First-principles data

1. Ti2Ge (P4/nmm, no. 129): DFT (PBEsol) volume 15.8 Å3/atom
2. MgCdInBi (Pmmm, no. 47): HSE12s volume 25.7 Å3/atom
3. Gd3HfO (P-4m2): HSE06 hybrid DFT (remark: doubtful: the cells may be in different spin or electronic states, so their differences needn't come from the stated change) volume 23.8 Å3/atom
4. MgZn2SeTe2 (Imm2, no. 44): r2SCAN meta-GGA volume 28.0 Å3/atom
5. Na2CdSnS4 (I-4): r2SCAN meta-GGA volume 26.7 Å3/atom
6. Hf3MoCN3 (Pm-3m, no. 221): DFT (PBEsol) volume 11.3 Å3/atom
7. Zn3Al5 (Cmmm): DFT-LDA volume 15.1 Å3/atom
8. SmBi2O4Cl (P4/mmm, no. 123): PBEsol+D3(BJ)+U (remark: doubtful: the cell isn't fully relaxed) volume 16.2 Å3/atom [lab value: volume 16.90 Å³/atom (diffraction)]
9. TiCu3 (Pmmn, no. 59), uniaxial strain ε = -2% along [010]: PET-OMAD-S (machine-learned potential) volume 12.3 Å3/atom
10. magnesium gallium selenide (MgGa2Se4) (I-42m, no. 121): DFT (PBEsol) volume 24.7 Å3/atom
11. VIrGe (F-43m): optB86b-vdW volume 16.4 Å3/atom
12. Nb3Ru (Fm-3m, no. 225), 15 GPa: r2SCAN meta-GGA volume 15.6 Å3/atom
13. Cu5In (C2/m, no. 12), biaxial ε_∥ = -1.5%, (001) plane: HSE06 hybrid DFT volume 13.3 Å3/atom
14. VBiO5 (C2/c, no. 15): PET-OMat-S+D3(BJ) (machine-learned potential) volume 15.9 Å3/atom
15. TiVN2 (C2/m, no. 12): r2SCAN+rVV10 volume 9.0 Å3/atom
16. MgZnO2 (P-4m2): rigid-ion Morse (force field) volume 11.9 Å3/atom